Calculated properties

formula	symmetry	case	experiment	theory	remark	result
NaYPo₂	R3̄m	-	-	PBEsol	-	Hill shear modulus 16.74 GPa; Hill-averaged Young's modulus 42.10 GPa; C11 59.06 GPa; C12 17.00 GPa; C13 18.15 GPa
Ta₆Pt₇ intermetallic	R3̄m	-	-	EAM (force field)	without LO-TO splitting	highest phonon wavenumber at q = 0 (without LO–TO splitting) 197 cm⁻¹
Mn4C3O	Cmmm	-	-	optPBE-vdW	-	DOS near E_F (about ±0.2 eV) 0.568 states/eV per atom; degree of spin polarisation around E_F -2.07 %; highest spin moment of any atom 2.783 Bohr magnetons
YPd2In3	P6/mmm	-	-	HSE06	-	theoretical band gap E_g 0.00 eV
BaSrF2	R-3m	-	-	MS-B86bl	-	enthalpy of formation -2.78 eV atom⁻¹
Fe₂Mn₃Pt₂Ni intermetallic	Amm2	-	-	PET-OMat-S (machine-learned potential)	doubtful: it relaxed to a cell whose proportions differ from the given one's by over 8%	enthalpy of formation -0.09 eV atom⁻¹
In2Al10AsP7Sb4	Cm	-	-	SCAN0	-	theoretical lowest direct bandgap 1.611 eV
NbWRuCo₅ intermetallic	Pmm2	-	-	WC	doubtful: the average over energy may be far from the value at the Fermi level itself, and can even change the other way	DOS near E_F (about ±0.2 eV) 0.891 states/eV per atom
Mo₂Ir₃Ni₃ intermetallic	P6̄m2	-	-	r2SCAN	-	theoretical band gap E_g 0.00 eV
Cd₅HgSSe₅	R3	-	-	M05-2X	-	theoretical band gap E_g 3.68 eV
MgZnSi2P4O16	C2/m	-	-	SevenNet-0 (machine-learned potential)	-	lowest Γ-point phonon frequency excluding acoustic modes (imaginary reported as negative) 25.31 cm⁻¹
InAsS3Se	P1	on the lattice of InPS3Se	-	HSE06	-	theoretical lowest direct bandgap 3.089 eV; Hill shear modulus 11.23 GPa; Hill-averaged Young's modulus 28.82 GPa; ν_H 0.283; isotropic aggregate V_P 3.101 km s⁻¹; speed of sound (shear waves, polycrystal) 1.707 km s⁻¹
Ce₃FeIn intermetallic	Pm3̄m	-	-	PET-OMat-S (machine-learned potential)	-	isotropic aggregate V_P 3.319 km s⁻¹; speed of sound (shear waves, polycrystal) 1.595 km s⁻¹; Debye temperature from elastic wave velocities 179.4 K
SrCaMgAl₇ intermetallic	P4̄m2	-	-	LDA	-	theoretical band gap E_g 0.00 eV
Sr₂SBr₂	R3̄m	-	-	BEEF-vdW	-	electron effective mass 0.84 m₀
Zr₂VS₄Te₂	Cm	-	-	r2SCAN+D3(BJ)	-	cell volume per atom 25.0 Å³/atom
Ir₄Ru₅ intermetallic	I4/mmm	-	-	PET-OMat-S (machine-learned potential)	-	C44 244.8 GPa; ν_H 0.240; isotropic aggregate V_P 5.869 km s⁻¹; speed of sound (shear waves, polycrystal) 3.432 km s⁻¹; Debye temperature from elastic wave velocities 468.8 K
Ca3In2O6	I4/mmm	-	-	r2SCAN+rVV10	doubtful: it includes the strain energy of another functional's geometry	enthalpy of formation -2.45 eV atom⁻¹
antifluorite magnesium germanide	Fm3̄m	-1% (111) biaxial strain	unstrained Mg2Ge (Fm-3m): band gap = 0.57 eV (0 K, indirect)	r2SCAN	-	theoretical band gap E_g 0.38 eV
HgAsP	P3m1	-	-	RPA@r2SCAN	doubtful: it includes the strain energy of another functional's geometry	enthalpy of formation 0.07 eV atom⁻¹
MgHg₃S₂Se₂	R3m	-	-	r2SCAN	-	cell volume per atom 27.0 Å³/atom
Ti₃MoAl₂ intermetallic	P3̄m1	-	-	PET-OMat-S (machine-learned potential)	-	cell volume per atom 16.1 Å³/atom
2H delafossite silver aluminum oxide	-	-1.2% (112̄0) biaxial strain	unstrained AgAlO2 (P63/mmc): volume = 11.09 Å³/atom (diffraction)	MS0	-	cell volume per atom 10.8 Å³/atom
Ag₂AlGaTe₄ (silver aluminum gallium telluride)	I4̄	-	-	HSE06@PBE	-	theoretical lowest direct bandgap 1.497 eV